Crystal  Symmetry  Case  Theory  Remark  Result  experiment
theta-Al2Cu  I4/mcm  niobium substituting for copper (Nb_Cu), doped with 25% niobium  MS-B86bl  -  density of states within about 0.4 eV of the Fermi energy 0.410 states/eV per atom  -
Ba2MnO6Po(110) surface  Fm-3m  5.8-Å-thick slab  HSE12  not the ground state  calculated VBM–CBM gap 3.50 eV  -
zinc diarsenide(001) surface  P21/c  7.8-Å-thick slab  DFT-HSE06  -  ⟨d_NN⟩ 2.394 Å; film thickness t from the outermost nuclear positions 6.706 Å; shortest interatomic distance 2.373 Å  -
La4Rh  I41/amd  strontium substituting for lanthanum (Sr_La), 1 out of 24  r2SCAN+SOC  -  density of states within about 0.4 eV of the Fermi energy 1.153 states/eV per atom  -
MgO3V(110) surface  Cmcm  18.6-Å-thick slab  DFT-HSE06  -  ⟨d_NN⟩ 1.795 Å; film thickness t from the outermost nuclear positions 17.30 Å; shortest interatomic distance 1.631 Å  -
Bi4Cd4ScZr3  I-42m  -  DFT-PBEsol  -  cell volume per atom 24.4 Å3/atom  -
CsNbTe4Tl2(001) surface  I-42m  18.0-Å-thick slab  DFT-PBEsol  -  conduction band minimum below the vacuum level 3.69 eV  -
barium zincate(100) surface  Pna21  12.6-Å-thick slab  HSE12  -  calculated minimum direct band gap 3.140 eV  -
CoSn4(110) surface  I41/acd  6.5-Å-thick slab  DFT-PBEsol  -  work function 4.36 eV  -
Mg3Se4Te4Zn5  Pm  cadmium substituting for zinc (Cd_Zn) (site 1 of 5), 1 out of 10  DFT-PBEsol  -  ΔE_sub 0.10 eV  -
Cu3SbS4  Pmn21  P substituting for Sb, 1 in 4  DFT-PBEsol  -  density of states within about 0.4 eV of the Fermi energy 0.231 states/eV per atom  -
FePt5(10-10) surface  P-62m  8.2-Å-thick slab  HSE03  -  total magnetic moment per atom 1.02 μB per atom  -
PtNiF2  R-3m  (11-20) surface, 4.2 Å film  DFT-r2SCAN  -  ⟨d_NN⟩ 2.040 Å; film thickness t from the outermost nuclear positions 3.074 Å; shortest interatomic distance 1.842 Å  -
Au7Pd5  C2/m  -  PET-OMat-S (machine-learned potential)  -  cell volume per atom 16.8 Å3/atom  -
C2WY(110) surface  Pnma  4.3-Å-thick slab  DFT-HSE06  -  work function 3.64 eV  -
MoSiTi(001) surface  Pnma  4.0-Å-thick slab  r2SCAN+D3(BJ)-ATM  -  calculated VBM–CBM gap 0.00 eV  -
GaHfRh2  I4/mmm  neutral gallium monovacancy (V_Ga), cell size N_atoms = 32  DFT-r2SCAN  -  density of states within about 0.4 eV of the Fermi energy 0.328 states/eV per atom  -
AuSn(001) surface  Pnma  11.1-Å-thick slab  DFT-PBEsol  -  work function 4.29 eV  -
germanium dioxide  Pna21  -  MACE-MPA-0 (machine-learned potential)  -  cell volume per atom 16.7 Å3/atom  GeO2 (P42/mnm): volume = 9.20 Å³/atom (diffraction)
InPd2Sr  P63/mmc  -  DFT-PBEsol  -  density of states within about 0.2 eV of the Fermi energy 0.474 states/eV per atom  -
Cu7P  Fm-3m  neutral P-on-Cu antisite (next to 12 Cu), 32-atom cell  DFT-r2SCAN  -  mean radial displacement of the defect's first coordination shell (positive outward) -0.002 Å; max. displacement of host atoms 0.007 Å  -
WC-type molybdenum mononitride  -  -  mTASK  -  density of states within about 0.4 eV of the Fermi energy 0.507 states/eV per atom  -
MgPb3S5Sn  R3m  -  PET-MAD-S 1.6 (machine-learned potential)  -  arithmetic mean of the Voigt and Reuss shear moduli 28.55 GPa; Hill-averaged Young's modulus 73.78 GPa; elastic modulus C11 88.40 GPa; elastic modulus C12 38.90 GPa; elastic modulus C13 46.41 GPa; elastic modulus C33 93.82 GPa  -
Se4SnTi  P-3m1  antimony substituting for titanium (Sb_Ti), 1 out of 6  rVV10  -  density of states within about 0.4 eV of the Fermi energy 0.334 states/eV per atom  -
Ba3SrAu4Sn2  C2  -  DFT (LDA)  -  density of states within about 0.4 eV of the Fermi energy 0.413 states/eV per atom  -
Pt4Sr3Zn4  Immm  neutral zinc-on-platinum antisite (Zn_Pt) (3-fold site), 33-atom host supercell, chemical potentials taken from the elemental phases  PET-MAD-S 1.6 (machine-learned potential)  -  energy of formation 1.08 eV  -
MnB2SnO6  R-3  neutral Sn-on-Mn antisite, 40-atom cell  DFT-HSE06  -  calculated widest DOS gap near the Fermi level E_F 3.270 eV; calculated occupied-unoccupied gap 3.270 eV; net spin magnetisation per cell 15 Bohr magnetons; largest atomic spin magnetic moment 4.488 Bohr magnetons  -
PPdRu(110) surface  F-43m  9.8-Å-thick slab  WC  doubtful: it includes the strain energy of another functional's geometry  γ_surf 1.79 J/m²  -
InGa4As2Sb3  R3m  (11-20) surface, 8.5 Å film  DFT-HSE06  -  calculated minimum direct band gap 1.559 eV  -
Sr2ZrPbO6  P21/c  Ta substituting for Zr, 1 in 4  DFT-HSE06  -  ΔE_sub 1.39 eV  -
CsI3K2  I4/mmm  -  HSEsol  -  arithmetic mean of the Voigt and Reuss shear moduli 5.35 GPa; Hill-averaged Young's modulus 13.85 GPa; elastic modulus C11 17.93 GPa; elastic modulus C12 12.41 GPa; elastic modulus C13 3.18 GPa; elastic modulus C33 27.43 GPa  -
BaGa4O7  Pmn21  zinc substituting for gallium (Zn_Ga) (site 2 of 2), 1 out of 16  DFT-r2SCAN  -  calculated widest DOS gap near the Fermi level E_F 3.191 eV; calculated occupied-unoccupied gap 0.201 eV  -